Simulation summary

[vdW-DF-cx] lead(II) metasilicate (P2/c): volume = 15 Å³ per atom [measured: volume 14.93 Å³/atom (diffraction)]
[rev-vdW-DF2] NdAlGe (I41md): longitudinal speed of sound = 5.02 km/s, transverse speed of sound = 3.00 km/s, Debye temperature = 351 K
[vdW-DF-cx] layered lithium cobalt dioxide: volume = 8 Å³ per atom [measured: volume 8.04 Å³/atom (298 K, diffraction)]
[LAK] caesium dihydrogen phosphate (P21/m): volume = 14 Å³ per atom [measured: volume 14.67 Å³/atom (diffraction)]
[r2SCAN+rVV10] C15 Rh2La: volume = 18 Å³ per atom [measured: volume 18.49 Å³/atom (diffraction)]
[HSE06] NiAs-type SnPt (P63/mmc): lattice constant a = 4.125 Å, lattice constant c = 5.470 Å [measured: a = 4.103, c = 5.428 Å (diffraction)]
[MS2] rutile manganous fluoride: elastic constant C33 = 163 GPa, elastic constant C44 = 26.2 GPa, elastic constant C66 = 67.8 GPa [measured: C33 162.8 GPa (rutile, single crystal, ultrasonic light diffraction), C44 30.9 GPa (rutile, single crystal, resonance frequency), C66 69.4 GPa (rutile, single crystal, resonance frequency)]
[PBE] infinite-layer NiLaO2: elastic constant C33 = 239 GPa, elastic constant C44 = 39.1 GPa, elastic constant C66 = 77.3 GPa
[HSE06] lithium copper vanadate (Imma), structure relaxed with r2SCAN+D4 (remark: on the structure from r²SCAN+D4, of the electrons alone, at long wavelengths): refractive index = 2.06, birefringence = 0.211
[LAK] rock-salt PbTe (Fm-3m): elastic constant C33 = 90.3 GPa, elastic constant C44 = 14.9 GPa, elastic constant C66 = 14.9 GPa [measured: C44 13.22 GPa (rock salt, 300 K)]
[HSEsol] B33 PtHf: volume = 18 Å³ per atom [measured: PtHf (Pm-3m): volume 16.85 Å³/atom (diffraction)]
[B3LYP] jeppeite (potassium hexatitanate): lattice constant a = 15.797 Å, lattice constant b = 3.790 Å, lattice constant c = 9.222 Å, cell angle β = 100.40 degrees
[r2SCAN+D4] bismuth zinc oxyborate (Pba2): lattice constant a = 10.798 Å, lattice constant b = 10.954 Å, lattice constant c = 4.896 Å [measured: a = 10.823, b = 11.016, c = 4.884 Å (293 K, diffraction, on the paper's own axes)]
[revPBE] rock salt columbium carbide (Fm-3m) (remark: the same as without the splitting, since it is a metal in revPBE): highest phonon at Γ with LO-TO splitting = 508 cm⁻¹
[r2SCAN+U] crednerite MnCuO2 (remark: in its own antiferromagnetic order): net magnetic moment = 0.0 μB per atom
[HSEsol] α-copper indium selenide: theoretical band gap = 0.8 eV [measured: band gap 1.0 eV]
[MS2] α-moly disilicide: lattice constant a = 3.194 Å, lattice constant c = 7.840 Å [measured: a = 3.2, c = 7.88 Å (tetragonal)]
[PBE] chalcopyrite copper gallium ditelluride: isotropic shear modulus = 24.7 GPa, isotropic Young's modulus = 63.2 GPa, isotropic Poisson's ratio = 0.278, elastic constant C11 = 69.2 GPa, elastic constant C12 = 37.2 GPa, elastic constant C13 = 36.7 GPa [measured: Young's modulus 60.4 GPa (chalcopyrite, ultrasound)]
[r2SCAN+rVV10] palladium (Fm-3m): cohesive energy = 4.45 eV per atom [measured: cohesive energy 381 kJ/mol (sublimation enthalpy)]
[revPBE+D3] NiYGe3 (Cmmm): longitudinal speed of sound = 5.33 km/s, transverse speed of sound = 3.14 km/s, Debye temperature = 398 K [measured: Debye temperature 236 K (from the heat capacity, on a single crystal)]
[HSE06] cubic perovskite strontium metagermanate: bulk modulus = 194 GPa [measured: bulk modulus 194 GPa (powder X-ray diffraction in a diamond anvil cell)]
[AM05] cubic cesium hexabromostannate(IV): volume = 39 Å³ per atom
[r2SCAN-L] C40 chromium disilicide: volume = 12 Å³ per atom [measured: volume 12.02 Å³/atom (diffraction)]
[r2SCAN0] sodium triborate (P21/c): volume = 11 Å³ per atom [measured: volume 11.12 Å³/atom (diffraction)]